With PBEsol+D3(BJ), we obtain for the point defect V(Si)^{0} (site 1 of 3) in monoclinic Ge3 N8 Si3 [Pm, monoclinic] (pure-element reservoirs, 28-atom supercell) (remark: doubtful: it includes the strain energy of another functional's geometry) a formation energy E_f of 12.01 eV. Calculations on the point defect V(Al)^{0} (site 1 of 6) in monoclinic Al6 N5 P1 [Cm, monoclinic] (pure-element reservoirs, 36-atom supercell) with DFT-PBEsol (remark: doubtful: it includes the strain energy of another functional's geometry) yield a formation energy E_f of 1.61 eV. Calculations on cubic Al1 Mo1 Ti2 [Fm-3m, cubic] with DFT-PBE yield an electronic density of states near the Fermi level (within about 0.4 eV) of 0.672 states/eV per atom. Calculations on a (001) slab of ε-cobalt monosilicide (6.6 Å thick layer) with PET-MAD-S 1.6 (machine-learned potential) yield a surface formation energy of 2.09 J m⁻². With DFT-PBE, we obtain for the (100) surface of Co2ZrSi2 [I4/mmm] (5.6 Å film) an electronic density of states near the Fermi level (within about 0.2 eV) of 1.066 states/eV per atom. With DFT-PBE, we obtain for a (110) slab of tetragonal Co1 Mn1 Ti2 [P4/mmm, tetragonal] (8.4 Å thick layer) a surface formation energy of 2.41 J m⁻². With DFT-r2SCAN, we obtain for the point defect Nb(Zr) in monoclinic zirconium diselenide [P21/c, monoclinic] (dopant: Nb, 6.25%) a total magnetization of the cell of 1 μB and a maximum atom-resolved spin moment of 0.650 μB. With WC, we obtain for monoclinic Al4 As5 In2 P1 [Pm, monoclinic] (remark: doubtful: it includes the strain energy of another functional's geometry) an energy relative to the composition-weighted average of In6PAs5 and Al6PAs5 in their Pm forms of 11.31 meV/atom. Calculations on In substituting for Cd in Cu2CdSiSe4 [I-4] (1 in 4) with DFT-PBEsol yield a calculated largest Eg near the Fermi energy of 0.212 eV and a calculated E_LUMO − E_HOMO of 0.000 eV. With DFT-PBEsol, we obtain for a (110) slab of zinc-blende boron phosphide [F-43m, cubic] (16.1 Å thick layer) a calculated band-gap energy of 0.30 eV. In experiments on bulk BP (F-43m), the band gap is 2.0 eV (300 K). Calculations on a (001) slab of cubic lead [Fm-3m, cubic] (14.8 Å thick layer) with WC (remark: doubtful: the k-mesh, or the interpolation on it, may be too coarse) yield an electronic density of states near the Fermi level (within about 0.2 eV) of 0.470 states/eV per atom. With DFT-r2SCAN, we obtain for a (10-10) slab of hcp aluminum [P63/mmc, hexagonal] (14.8 Å thick layer) an electron work function of 4.30 eV. As measured, Al (phase not stated) has a work function of 4.28 eV (electrode, literature value used for barrier calculation). With DFT-PBEsol, we obtain for trigonal Cd1 S2 Zn1 [P3m1, trigonal] an E_form of -0.69 eV atom⁻¹. Calculations on monoclinic Ge1 N8 Si5 [Pm, monoclinic] with WC yield a calculated largest Eg near the Fermi energy of 3.795 eV and a calculated E_LUMO − E_HOMO of 3.795 eV. Calculations on the point defect Si(Ge) (site 1 of 2) in R8 germanium (1 of 32 replaced) with PW91 yield an electronic density of states near the Fermi level (within about 0.4 eV) of 0.158 states/eV per atom. Calculations on a neutral Hf vacancy in a sheet of HfSe2 (36-atom cell) with DFT (LDA) yield an electron work function of 6.31 eV. With DFT-PBEsol, we obtain for a (110) slab of tetragonal Mg1 O2 Zn1 [P4/mmm, tetragonal] (8.5 Å thick layer) an electron affinity of 3.29 eV. With DFT-r2SCAN, we obtain for the point defect Ga(Si) (site 4 of 7) in monoclinic Ge1 Si7 [P21/m, monoclinic] (1 of 28 replaced) a substitution energy E_sub of 0.61 eV. Calculations on a (110) slab of tetragonal Fe5 Ni4 Pt1 [P4/mmm, tetragonal] (5.4 Å thick layer) with DFT-PBEsol yield a total magnetic moment per atom of 1.75 μ_B/atom. Calculations on an ultrathin sheet of monoclinic S3 Se1 Sn2 [P21/m, monoclinic] (2 ML) with HSE06@PBE yield a calculated min. direct gap of 1.785 eV. Calculations on cubic Cl6 Cs3 Ga1 [Fm-3m, cubic] with PET-OMat-S (machine-learned potential) yield an atomic volume of 36.3 Å³ per atom. With SevenNet-l3i5 (machine-learned potential), we obtain for Ni4P2SbAsS4 [P1] a compression modulus of 107 GPa. With vdW-DF-C09, we obtain for orthorhombic Ag5 Zn3 [Amm2, orthorhombic] an electronic density of states near the Fermi level (within about 0.4 eV) of 0.265 states/eV per atom. With DFT (LDA), we obtain for the point defect V(Sb)^{0} in tetragonal As1 Ni2 Sb1 Zn2 [P4mm, tetragonal] (periodic cell with 24 atoms) an electronic density of states near the Fermi level (within about 0.4 eV) of 0.478 states/eV per atom. With MACE-MPA-0 (machine-learned potential), we obtain for tetragonal Br1 I1 In1 Tl1 [P4mm, tetragonal] an atomic volume of 37.1 Å³ per atom. With DFT (LDA), we obtain for a (100) slab of monoclinic Fe1 Ni1 [C2/m, monoclinic] (8.2 Å thick layer) an electron work function of 4.93 eV. With DFT-PBEsol, we obtain for a (001) slab of monoclinic Mn1 Nb1 Si2 [P21, monoclinic] (14.3 Å thick layer) a total magnetic moment per atom of 0.05 μ_B/atom. With DFT-PBEsol, we obtain for InGa2Al3N6 [Cm] an a of 11.78 Å, a b lattice parameter of 3.196 Å and a unit cell dimension c of 7.611 Å. With DFT (LDA), we obtain for a (001) slab of tetragonal lithium nitride hydride [I41/a, tetragonal] (12.3 Å thick layer) an ionization potential (IP) of 2.64 eV. With MACE-MPA-0 (machine-learned potential), we obtain for orthorhombic Cu1 Ni3 Sn2 [Immm, orthorhombic] a GH of 40.08 GPa, a polycrystalline Young's modulus (Hill) of 108.0 GPa, a Hill-averaged Poisson ratio of 0.347, an isotropic aggregate VP of 4.400 km s⁻¹, a polycrystalline transverse sound velocity of 2.127 km s⁻¹ and a Debye temperature ΘD from the average sound velocity of 289.2 K. With HSE06@PBE, we obtain for B3 aluminum phosphide a calculated min. direct gap of 4.147 eV. Experiment gives it a smallest direct gap of 3.63 eV (zincblende, at zone centre, extrapolated to 0 K). With DFT-r2SCAN, we obtain for a (101) slab of tetragonal In1 Rb1 Te2 [I4/mcm, tetragonal] (8.5 Å thick layer) an ionization potential (IP) of 4.85 eV.